Simulation summary

rev-vdW-DF2 run on niobium(IV) sulfide (NbS2) [R-3m] finished: density = 4.442 g cm⁻³, nearest-neighbor distance averaged over all atoms = 2.478 Å, unit cell dimension a = 3.346 Å, c-axis lattice parameter = 18.17 Å, ⟨d⟩ from the Nb site to its 6 NNs = 2.478 Å; vs measured: NbS2 (rhombohedral, R3m): density 4.4 g/cm³ (298 K)
rigid-ion Morse (force field) run on CoNiO2 [P2/m], +1.6% (100) biaxial strain finished: V/N = 9.6 Å^3/atom
PBEsol run on wurtzite gallium(III) antimonide [P63mc], uniaxial strain ε = +1.2% along [11-20] finished: mean lateral strain ε_lat = -0.262 %
PBEsol run on Cd6S5Te [P3m1] finished: V/N = 26.2 Å^3/atom
PBE run on hexagonal GdH3O3, -0.5% (0001) biaxial strain finished: V/N = 9.2 Å^3/atom; vs measured: unstrained GdH3O3 (P63/m): volume 9.00 Å³/atom (diffraction)
rigid-ion Morse (force field) run on cubic BaTiO3 [Pm-3m], -0.8% biaxial strain in the (001) plane finished: V/N = 12.7 Å^3/atom; vs measured: unstrained BaTiO3 (Pm-3m): volume 13.14 Å³/atom (298 K, diffraction)
PBEsol run on LaYV2O8 [I-4m2], +1.12% shear strain between [110] and [001] finished: nearest-neighbor distance averaged over all atoms = 1.822 Å, minimum distance from O to its nearest neighbors = 1.709 Å, longest O bond length in the first coordination shell = 1.717 Å
PBE+D3(BJ) run on gallium monotelluride (GaTe), atomically thin sheet, in-plane strain: +0.75%, biaxial finished: hole effective mass mh* harmonically averaged over directions = 1.864 m₀, energy relative to the unstrained structure = 0.891 meV per atom, average in-plane stress σ2D (+ tensile, − compressive) = 0.537 N/m
PBE run on Ta3VO10 [Amm2], +2.25% biaxial strain in the (100) plane finished: V/N = 17.5 Å^3/atom
PBE run on Ag5Sr2Zn5 [P6mm], (0001) plane strained biaxially by +1.5%, remaining dimensions unchanged (remark: doubtful) finished: DOS near EF (about ±0.4 eV) = 0.480 states/eV per atom, energy relative to the unstrained structure = 3.073 meV per atom
r2SCAN+D3(BJ) run on boron thiophosphate (BPS4) [I222], (001) plane strained biaxially by +3.6%, remaining dimensions unchanged (remark: without LO-TO splitting) finished: ω_max(Γ) = 707 1/cm
PBEsol run on CsInMo2O8 [P-3m1] (remark: doubtful) finished: electron effective mass m* = 2.96 m₀
PBEsol run on Pb2RuSnO6 [I4/m] finished: formation energy from the elements = -1.23 eV per atom
PBE run on stannic sulfide (SnS2) [I-42d], (001) plane strained biaxially by +2.4%, remaining dimensions unchanged finished: ε(0) = 8.5; vs measured: unstrained SnS2 (P-3m1): static permittivity 17.8 (in the basal plane, infrared reflectivity)
HSE06 run on AlIn2N4Sc [P2/m], -2% (001) biaxial strain finished: calculated VBM–CBM gap = 2.04 eV
SevenNet-0 (machine-learned potential) run on Ga2S2Te [I41md] finished: formation energy from the elements = -0.59 eV per atom